RbMgH2F in P4/mmm, +0.75% uniaxial strain along [110]
functional: DD-RSH-CAM
calculated band gap: 5.47 eV

trigonal ZrNbCSi in P-3m1, on the lattice of ZrNbCGe
functional: DFT-r2SCAN
calculated band gap: 0.00 eV

ZnBiAsSe in R3m, on the lattice of ZnInAsSe
functional: DFT-PBEsol
calculated band gap: 0.00 eV

trigonal Ga2Al2N3As in P3m1, +1% biaxial strain in the (0001) plane
functional: DFT-HSE06
calculated band gap: 0.00 eV

rhombohedral Ir3Au in R-3m
functional: DFT-HSE06
calculated band gap: 0.00 eV

1T-hafnium diselenide
functional: HSEsol
calculated band gap: 1.08 eV
measured: band gap = 1.1 eV

ceria (CeO2) in Fm-3m, -3% biaxial strain in the (110) plane
functional: DFT-HSE06
calculated band gap: 3.55 eV
measured: unstrained CeO2 (fluorite, Fm-3m): band gap = 3.2 eV (single crystal, UV-visible absorption)

tetragonal RhCo5 in P4/mmm, on the lattice of RhCu5
functional: PBEsol+DMFT
calculated band gap: 0.00 eV

monoclinic ordered Cs1.5K0.5AgSb in Pm
functional: DFT-PBEsol
calculated band gap: 1.09 eV

monoclinic Sr2LuAsO6 in C2/m
functional: WC
calculated band gap: 3.65 eV

Ti3Ir2CoAl3 in P-62m
functional: DFT-HSE06
calculated band gap: 0.00 eV

trigonal Ta2WPtSe8 in P3m1
functional: rVV10
calculated band gap: 0.00 eV

monoclinic ordered Zr0.5Ti0.5S2 in P2/m
functional: DFT (LDA)
calculated band gap: 0.16 eV

rhombohedral InScO3 in R3c
functional: DFT-HSE06
calculated band gap: 4.45 eV

orthorhombic NbW in Pmm2
functional: DFT-PBEsol
calculated band gap: 0.00 eV

hexagonal Sn5C in P-6m2
functional: DFT-HSE06
calculated band gap: 0.00 eV

monoclinic Hg3NCl3 in Pm
functional: SOGGA
remark: doubtful
calculated band gap: 0.70 eV

tetragonal Cu4TiTe4 in I-42m, at 8 GPa
functional: DFT-PBEsol
calculated band gap: 0.76 eV

zinc-blende cupric oxide
functional: DFT-r2SCAN
calculated band gap: 0.00 eV

rhombohedral ordered Mg0.8Zn0.2O in R-3m
functional: DD-PBE0
calculated band gap: 6.43 eV

orthorhombic Ba4HfSnO8 in Cmmm
functional: DD-r2SCANH
calculated band gap: 5.79 eV

tetragonal SrCuPtGe2 in I-4m2
functional: optPBE-vdW
calculated band gap: 0.00 eV

tetragonal MgSnO2 in I4mm, -0.5% biaxial strain in the (100) plane
functional: B3LYP
calculated band gap: 3.40 eV

triclinic Gd3CuO6 in P-1
functional: DFT-HSE06
calculated band gap: 1.85 eV

tetragonal LaNi2P2 in I4/mmm, at 2.5 GPa
functional: PBEsol+DMFT
calculated band gap: 0.00 eV
measured: LaNi2P2 (I4/mmm) at ambient pressure: band gap = 0 eV (metallic, no gap)

B3 magnesium telluride
functional: DFT-HSE06
calculated band gap: 3.28 eV
measured: band gap = 3.6 eV

rhombohedral Ge4CuSSe4 in R3m
functional: rVV10
calculated band gap: 0.00 eV

rhombohedral Be2Zn3Se5 in R3m
functional: DD-r2SCANH+SOC
calculated band gap: 3.41 eV

Mg4GeSe5 in I4/m
functional: DFT (LDA)
calculated band gap: 0.92 eV

Ba2ScSbO6 in Fm-3m
functional: DFT-HSE06
calculated band gap: 5.46 eV
measured: band gap = 4.2 eV (powder, diffuse reflectance)

tetragonal MgAl in P4/mmm
functional: DFT (LDA)
calculated band gap: 0.00 eV
measured: MgAl (phase not stated): band gap = 0 eV (metallic, no gap)

orthorhombic La2PdIrMg4 in Amm2
functional: vdW-DF-cx
calculated band gap: 0.00 eV